Computed values

C₅H₁₀N₂O₅ (#15) (pressurized to 0.5 GPa) was studied in DD-r²SCANH, where its computed E_gap equals 8.92 eV.
Within DFT (PBEsol), MnCoGe (#189) is found to have an average DOS within approximately ±0.2 eV of the Fermi level of 0.596 states/eV per atom, a spin polarisation of the electronic states near the Fermi level of -22.95 %, a G_VRH of 62.87 GPa, an E_Hill of 168.1 GPa, a stiffness matrix element C11 of 241.0 GPa and a stiffness matrix element C12 of 107.3 GPa.
Within HSE06 hybrid DFT, Ga3AlN3Sb (Pm) (remark: doubtful: it includes the strain energy of another functional's geometry) is found to have a ΔEf of -0.34 eV atom⁻¹.
Within DFT-LDA, CuCo₃Au₃In₃ (#156) is found to have an average DOS within approximately ±0.2 eV of the Fermi level of 0.919 states/eV per atom, a spin polarisation of the electronic states near the Fermi level of -44.53 % and a largest local spin magnetic moment μ_spin of 1.227 Bohr magnetons.
Hf₆Co₄Cu₅Au (#38) (pressurized to 16 GPa) was studied in HSE06 hybrid DFT, where its computed E_gap equals 0.00 eV.
LiAgVF6 (P312) (on the lattice of NaLiVF6) was studied in OFR2, where its computed E_gap equals 0.00 eV.
Within vdW-DF-cx, Ta₂W₃N₅ (#38) (+2% biaxial strain parallel to (001)) is found to have a computed E_gap of 0.00 eV.
NiRhPdGa (#216) (+1% biaxial strain parallel to (001)) was studied in DFT (PBEsol), where its density equals 10.74 g/cm³, its mean nearest-neighbour distance equals 2.570 Å, its minimum first-shell coordination distance d_min of Pd equals 2.570 Å, its distance from palladium to the furthest atom in its first coordination sphere equals 2.570 Å and its out-of-plane strain ε⊥ for the (001) orientation equals -1.643 %.
Within r2SCAN meta-GGA, Ti₂Cd (#194) is found to have a density of 6.238 g/cm³, a mean nearest-neighbour distance of 2.774 Å, a lattice parameter a of 4.716 Å, a c lattice constant of 5.754 Å and a ⟨d⟩ from the Cd site to its 11 NNs of 2.945 Å.
Within MACE-MPA-0 (machine-learned potential), La₈O₈Te₃S (#123) is found to have a stiffness matrix element C44 of 12.83 GPa, a ν_VRH of 0.321, a polycrystalline longitudinal sound velocity of 4.080 km/s, an aggregate shear-wave velocity VS of 2.094 km/s and an elastic-constant Debye temperature TD of 250.5 K.
Within HISS, an isolated sheet of lanthanum(III) iodide is found to have a computed E_gap of 3.31 eV.
Within TM, Nb₈Al (#12) is found to have a volume of 17.6 Å3/atom.
Within r²SCAN+D3(BJ), Ga₆Te₂Se₃S (#156) is found to have an electron band mass of 0.17 m_0.
ZrCoNi₂Al₄ (#123) was studied in r2SCAN meta-GGA, where its ΔEf equals -0.48 eV atom⁻¹.
Within MACE-MPA-0 (machine-learned potential), MnWB (P4/mbm) (on the lattice of MoWB) is found to have a stiffness matrix element C44 of 100.3 GPa, a ν_VRH of 0.193, a polycrystalline longitudinal sound velocity of 4.736 km/s, an aggregate shear-wave velocity VS of 2.922 km/s and an elastic-constant Debye temperature TD of 416.8 K.
Within r2SCAN meta-GGA, Cu3AsS4 (Fmm2) is found to have a volume of 18.1 Å3/atom. In the lab, Cu3AsS4 (Pmn21) shows a volume of 18.27 Å³/atom (diffraction).